Task: estimate the GGA-PBEsol result for Ag$_{3}$Cu$_{4}$Al$_{5}$ in Cmm2 (external pressure of 20 GPa).
Answer: cell length a 4.620 angstrom, cell parameter along the b axis 8.107 angstrom, unit-cell parameter c 8.350 angstrom, mass per unit volume 7.567 g/cc, mean NN distance 2.421 angstrom and distance from aluminum to the closest atom in its first coordination shell 2.386 angstrom

Q: What does GGA-PBEsol give for Li$_{2}$TaNbO$_{6}$ in C2 (+3% axial strain in the [001] direction)?
A: The cell length a is 5.052 angstrom, the cell parameter along the b axis is 9.583 angstrom, the unit-cell parameter c is 5.193 angstrom, the mass per unit volume is 5.190 g/cc, the mean NN distance is 1.976 angstrom and the distance from oxygen to the closest atom in its first coordination shell is 1.954 angstrom.

Task: estimate the GGA-PBEsol result for In$_{4}$Ga$_{2}$PAs$_{5}$ in C2 (biaxial ε$_{∥}$ = -0.75%, (001) plane).
Answer: cell length a 5.853 angstrom, cell parameter along the b axis 17.68 angstrom, unit-cell parameter c 5.947 angstrom, mass per unit volume 5.418 g/cc, mean NN distance 2.516 angstrom and distance from arsenic to the closest atom in its first coordination shell 2.479 angstrom

Task: estimate the r²SCAN result for CaZn$_{2}$Sb$_{2}$ in P$\bar{3}$m1.
Answer: cell length a 4.444 angstrom, unit-cell parameter c 7.470 angstrom, mass per unit volume 5.385 g/cc and mean NN distance 2.794 angstrom
When CaZn2Sb2 (P-3m1) is measured, a = 4.441, c = 7.464 Å (diffraction).

Q: What does PBE+D3(BJ) give for ScNbN$_{2}$I$_{2}$ in P$\bar{6}$m2 (-1% axial strain in the [0001] direction)?
A: The cell length a is 3.550 angstrom, the unit-cell parameter c is 10.58 angstrom, the mass per unit volume is 6.036 g/cc, the mean NN distance is 2.275 angstrom, the distance from iodine to the closest atom in its first coordination shell is 2.846 angstrom and the longest center-to-vertex distance in the I coordination polyhedron is 2.846 angstrom.

Task: estimate the DFT-LDA result for ordered CdS$_{0.5}$Se$_{0.5}$ in P4/mmm (external pressure of 2 GPa).
Answer: cell length a 3.835 angstrom, unit-cell parameter c 5.433 angstrom, mass per unit volume 6.980 g/cc, mean NN distance 2.712 angstrom, distance from cadmium to the closest atom in its first coordination shell 2.712 angstrom and longest center-to-vertex distance in the Cd coordination polyhedron 2.717 angstrom

Task: estimate the GGA-PBEsol result for CoNi3GeSi3 in Pm.
Answer: cell length a 5.197 angstrom, cell parameter along the b axis 3.258 angstrom, unit-cell parameter c 5.688 angstrom, mass per unit volume 6.757 g/cc, mean NN distance 2.273 angstrom and interaxial angle β in the conventional cell 90.11 °

Q: What does PBE+D3(BJ) give for InGaSSe in P$\bar{6}$m2 (biaxial ε$_{∥}$ = +2%, (0001) plane)?
A: The cell length a is 3.881 angstrom, the unit-cell parameter c is 15.80 angstrom, the mass per unit volume is 4.763 g/cc, the mean NN distance is 2.529 angstrom, the distance from indium to the closest atom in its first coordination shell is 2.627 angstrom and the longest center-to-vertex distance in the In coordination polyhedron is 2.783 angstrom.

Task: estimate the PBE+D3(BJ) result for W2SSe3 in P3m1.
Answer: cell length a 3.248 angstrom, unit-cell parameter c 12.62 angstrom, mass per unit volume 9.171 g/cc and mean NN distance 2.494 angstrom

Task: estimate the GGA-PBE result for Nb3AsP2 in Imm2 (-1% uniaxial strain along [100]).
Answer: cell length a 3.352 angstrom, cell parameter along the b axis 3.397 angstrom, unit-cell parameter c 34.77 angstrom, mass per unit volume 6.974 g/cc, mean NN distance 2.558 angstrom and distance from niobium to the closest atom in its first coordination shell 2.537 angstrom

Q: What does GGA-PBE give for NaLaTi$_{2}$O$_{6}$ (sodium lanthanum titanate) in P4/mmm (external pressure of 9 GPa)?
A: The cell length a is 3.834 angstrom, the unit-cell parameter c is 7.767 angstrom, the mass per unit volume is 5.143 g/cc, the mean NN distance is 2.067 angstrom and the average Ti-site bond length (6 nearest neighbors) is 1.932 angstrom.

Task: estimate the GGA-PBE result for LaCrGe$_{3}$ in P6$_{3}$/mmc.
Answer: cell length a 6.211 angstrom, unit-cell parameter c 5.756 angstrom, mass per unit volume 7.060 g/cc, mean NN distance 2.634 angstrom, distance from chromium to the closest atom in its first coordination shell 2.513 angstrom and longest center-to-vertex distance in the Cr coordination polyhedron 2.513 angstrom
In the lab, it shows a = 6.176, c = 5.745 Å (295 K, neutron powder diffraction).

Task: estimate the r²SCAN result for Ga$_{2}$AlSbAs$_{2}$ in Cm (biaxial ε$_{∥}$ = -2%, (001) plane).
Answer: cell length a 13.39 angstrom, cell parameter along the b axis 4.041 angstrom, unit-cell parameter c 5.897 angstrom, mass per unit volume 5.026 g/cc, mean NN distance 2.465 angstrom and distance from aluminum to the closest atom in its first coordination shell 2.433 angstrom

Q: What does PBE+D3(BJ) give for ordered GaTe$_{0.5}$Se$_{0.5}$ in P$\bar{3}$m1?
A: The cell length a is 3.934 angstrom, the unit-cell parameter c is 16.26 angstrom, the mass per unit volume is 5.274 g/cc, the mean NN distance is 2.517 angstrom, the distance from selenium to the closest atom in its first coordination shell is 2.527 angstrom and the longest center-to-vertex distance in the Se coordination polyhedron is 2.527 angstrom.

Q: What does DFT-LDA give for Li$_{2}$N$_{2}$S$_{3}$O$_{3}$ in C2?
A: The cell length a is 9.207 angstrom, the cell parameter along the b axis is 5.114 angstrom, the unit-cell parameter c is 6.200 angstrom, the mass per unit volume is 2.459 g/cc, the mean NN distance is 1.530 angstrom and the interaxial angle β in the conventional cell is 120.6 °.

Task: estimate the GGA-PBE result for Sb in Pm-3m (at 0.5 GPa).
Answer: cell length a 3.101 angstrom, mass per unit volume 6.780 g/cc and mean NN distance 3.101 angstrom
Experiment gives Sb (Pm-3m) at ambient pressure a = 3.16 Å (diffraction). Experiment gives Sb (trigonal, R-3m) at ambient pressure a density of 6.62 g/cm³ (293 K).

Q: What does GGA-PBEsol give for GeSi$_{2}$ in I$\bar{4}$m2 (biaxial ε$_{∥}$ = -0.5%, (001) plane)?
A: The cell length a is 3.884 angstrom, the unit-cell parameter c is 16.60 angstrom, the mass per unit volume is 3.417 g/cc, the mean NN distance is 2.377 angstrom, the distance from silicon to the closest atom in its first coordination shell is 2.361 angstrom and the longest center-to-vertex distance in the Si coordination polyhedron is 2.398 angstrom.

Task: estimate the r²SCAN result for TiNbGe$_{4}$ in F222.
Answer: cell length a 5.015 angstrom, cell parameter along the b axis 8.675 angstrom, unit-cell parameter c 8.821 angstrom, mass per unit volume 7.464 g/cc, mean NN distance 2.627 angstrom and distance from titanium to the closest atom in its first coordination shell 2.643 angstrom

Q: What does GGA-PBEsol give for NaGeNO in Pca21?
A: The cell length a is 5.616 angstrom, the cell parameter along the b axis is 7.430 angstrom, the unit-cell parameter c is 5.050 angstrom, the mass per unit volume is 3.960 g/cc, the mean NN distance is 1.912 angstrom and the longest center-to-vertex distance in the Ge coordination polyhedron is 1.874 angstrom.

Task: estimate the rev-vdW-DF2 result for rock-salt GeS in Fm-3m.
Answer: cell length a 5.410 angstrom, mass per unit volume 4.393 g/cc, mean NN distance 2.705 angstrom and shortest Ge–X distance (X any atom) 2.705 angstrom
Experimentally, GeS (amorphous) has a density of 3.31 g/cm³ (freshly precipitated powder).

Task: estimate the r²SCAN result for Si$_{2}$GeO$_{6}$ in C222 (external pressure of 5 GPa).
Answer: cell length a 5.063 angstrom, cell parameter along the b axis 8.833 angstrom, unit-cell parameter c 5.624 angstrom, mass per unit volume 2.968 g/cc, mean NN distance 1.610 angstrom and distance from silicon to the closest atom in its first coordination shell 1.593 angstrom

Task: estimate the GGA-PBEsol result for Ag$_{2}$CuSn in P2$_{1}$/m (biaxial ε$_{∥}$ = +3%, (001) plane).
Answer: cell length a 5.025 angstrom, cell parameter along the b axis 4.706 angstrom, unit-cell parameter c 5.778 angstrom, mass per unit volume 9.674 g/cc, mean NN distance 2.776 angstrom and distance from silver to the closest atom in its first coordination shell 2.739 angstrom

Q: What does GGA-PBE give for hexagonal YMn6Sn6 in No. 191 (-1.2% axial strain in the [0001] direction)?
A: The cell length a is 5.463 angstrom, the unit-cell parameter c is 8.883 angstrom, the mass per unit volume is 8.180 g/cc, the mean NN distance is 2.755 angstrom, the distance from manganese to the closest atom in its first coordination shell is 2.712 angstrom and the longest center-to-vertex distance in the Mn coordination polyhedron is 2.836 angstrom.
When unstrained YMn6Sn6 (hexagonal, kagome layers, P6/mmm) is measured, a = 5.536, c = 9.019 Å (diffraction).

Q: What does GGA-PBEsol give for a sheet of Bi$_{3}$SbTe$_{6}$?
A: The cell length a is 4.307 angstrom, the cell parameter along the b axis is 7.478 angstrom, the mean NN distance is 3.037 angstrom, the distance between the outermost atomic planes is 7.483 angstrom, the distance from bismuth to the closest atom in its first coordination shell is 3.021 angstrom and the longest center-to-vertex distance in the Bi coordination polyhedron is 3.238 angstrom.

Q: What does GGA-PBEsol give for Sn$_{6}$SiO$_{8}$ in P6$_{3}$mc (biaxial ε$_{∥}$ = -2.4%, (0001) plane)?
A: The cell length a is 7.088 angstrom, the unit-cell parameter c is 11.94 angstrom, the mass per unit volume is 5.553 g/cc, the mean NN distance is 1.938 angstrom, the distance from tin to the closest atom in its first coordination shell is 2.068 angstrom and the longest center-to-vertex distance in the Sn coordination polyhedron is 2.099 angstrom.
When unstrained Sn6SiO8 (P63mc) is measured, a = 7.374, c = 11.96 Å (diffraction).

Task: estimate the GGA-PBE result for LiMgF$_{3}$ in Cmcm.
Answer: cell length a 2.924 angstrom, cell parameter along the b axis 9.504 angstrom, unit-cell parameter c 7.343 angstrom, mass per unit volume 2.872 g/cc and mean NN distance 1.986 angstrom

Q: What does PBE+U give for SrV2P4O14 in P-1?
A: The cell length a is 4.892 angstrom, the cell parameter along the b axis is 7.188 angstrom and the unit-cell parameter c is 8.074 angstrom.

Task: estimate the r²SCAN result for Ba6SiGeO10 in I-42m.
Answer: cell length a 7.307 angstrom, unit-cell parameter c 11.46 angstrom, mass per unit volume 5.888 g/cc, mean NN distance 2.141 angstrom, distance from silicon to the closest atom in its first coordination shell 1.647 angstrom and longest center-to-vertex distance in the Si coordination polyhedron 1.647 angstrom

Q: What does rev-vdW-DF2 give for WTaS4 in P-6m2 (at 1.5 GPa)?
A: The cell length a is 3.231 angstrom, the unit-cell parameter c is 12.03 angstrom, the mass per unit volume is 7.533 g/cc, the mean NN distance is 2.440 angstrom and the average Ta-site bond length (6 nearest neighbors) is 2.454 angstrom.

Task: estimate the GGA-PBE result for In2GaAl2P5 in Cm (-2% biaxial strain in the (010) plane).
Answer: cell length a 13.04 angstrom, cell parameter along the b axis 4.069 angstrom, unit-cell parameter c 9.645 angstrom, mass per unit volume 3.785 g/cc, mean NN distance 2.393 angstrom and distance from phosphorus to the closest atom in its first coordination shell 2.348 angstrom

Q: What does GGA-PBEsol give for MnFeNi$_{6}$ in Fm$\bar{3}$m?
A: The cell length a is 7.013 angstrom, the mass per unit volume is 8.914 g/cc and the mean NN distance is 2.480 angstrom.

Task: estimate the GGA-PBE result for AuInSTe in R3m (external pressure of 4.5 GPa).
Answer: cell length a 4.239 angstrom, unit-cell parameter c 20.67 angstrom, mass per unit volume 7.303 g/cc, mean NN distance 2.531 angstrom, distance from tellurium to the closest atom in its first coordination shell 2.813 angstrom and longest center-to-vertex distance in the Te coordination polyhedron 2.813 angstrom